- (100) MoO6RuSr2 surface (I4/m), 8.4-Å-thick slab: MACE-MPA-0 (machine-learned potential) surface energy 1.07 J m-2
- Ga6P3Sb2As (C2): PET-OMAD-S (machine-learned potential) GH 37.00 GPa, Hill-averaged Young's modulus 93.12 GPa, maximum phonon frequency at Γ (simulation cell) 336.2 cm-1, enthalpy of mixing ΔH_mix from the P-4m2 end members Ga2PSb and Ga2PAs 3.954 meV atom⁻¹, polycrystalline Poisson's ratio ν (Hill average) 0.258, empirical Vickers hardness estimate 5.587 GPa
- vanadium(IV) selenide (VSe2) (P-3m1), two-dimensional crystal, number of layers: 3: DFT (LDA) (remark: not the ground state) net magnetic moment μ 0.00 μB/atom
- GST-124 (GeSb2Te4) (R3m), two-dimensional crystal, thickness 1 layer: rev-vdW-DF2 computed VBM–CBM gap 0.40 eV
- ordered Al0.25In0.25Ga0.5P (I-42m): DFT-PBE volume per atom 22.2 Å^3/atom
- ordered GaAs0.4Sb0.6 (Cm): DFT-PBEsol computed E_gap (HOMO-LUMO) 0.000 eV
- (100) tetragonal hafnium dioxide surface, 5.3-Å-thick slab: DFT-PBEsol (remark: doubtful) avg. NN distance rNN 2.052 Å, slab thickness between the outermost nuclei 3.737 Å, shortest interatomic contact 2.020 Å
- AuAg9In2 (P4/mmm): DFT (r2SCAN) average DOS within approximately ±0.4 eV of the Fermi level 0.283 states/eV per atom
- Al3P2Sb (I-4m2): DFT-PBEsol maximum phonon frequency at Γ (simulation cell) 410.7 cm-1
- (100) Al2CoNi surface (P2_1), 9.1-Å-thick slab: DFT (r2SCAN) work function Φ 4.60 eV
- (110) anatase titania surface (I4_1/amd), 4.0-Å-thick slab: DFT (LDA) ionization potential (IP) 6.26 eV [measured: TiO2 (anatase, I41/amd): ionisation energy 7.3 eV (valence band maximum relative to vacuum)]
- (110) CrHfN2W2 surface (P4mm), 8.6-Å-thick slab: PET-OMat-S (machine-learned potential) surface energy 1.68 J m-2
- α-quartz SiO2 (P3221): DFT (r2SCAN) (remark: doubtful: it includes the strain energy of another functional's geometry) formation energy -3.06 eV/atom [measured: formation enthalpy -910.6 kJ/mol (298.15 K, CODATA key value)]
- BaPb2Zn3O6 (C2): DFT-PBE Ba–neighbour distance averaged over the 4 closest atoms 2.773 Å, Pb–neighbour distance averaged over the 4 closest atoms 2.483 Å
- MgAg2 (Cmcm), (001) surface, 11.9 Å film: WC (remark: doubtful: it includes the strain energy of another functional's geometry) surface energy 0.92 J m-2
- Ta2ZnS4 (P-3m1), sheet, 1 layer: DFT (LDA) energy of cleavage 0.32 J m-2
- LaPd2Si2 (I4/mmm): DFT-PBE computed VBM–CBM gap 0.00 eV [measured: band gap 0 eV (a metal, no gap)]
- Tl3NbSe4 (I-43m): DFT (r2SCAN) electron effective mass m* 1.20 m_0
- K2ZrO3 (Pnma): PBE0@PBE computed largest energy gap near the Fermi level 6.120 eV, computed E_gap (HOMO-LUMO) 6.120 eV
- Cd6SSe2Te3 (P3m1), neutral selenium-on-tellurium antisite defect (SeTe) (site 3 of 3), simulation box of 36 atoms: HSE06@PBE computed largest energy gap near the Fermi level 0.841 eV, computed E_gap (HOMO-LUMO) 0.841 eV
- CdS (P63/mmc), (10-10) surface, 13.2 Å film: HSE06@PBE electron affinity 5.04 eV [measured: CdS (P63mc): electron affinity 4.5 eV]
- HfZrBr8 (P2): optB88-vdW formation energy -1.79 eV/atom
- Sr3AlN3 (P63/m), (0001) surface, 10.7 Å film: DFT-PBEsol ionization potential (IP) 3.41 eV
- ordered W0.5Mo0.5Se2 (P-3m1), bromine incorporated on the selenium sublattice (BrSe) (site 2 of 4), 1 of 24 replaced: vdW-DF-cx (remark: doubtful) total spin magnetic moment of the cell 0.246 μB, maximum spin magnetic moment on a single atom 0.069 μB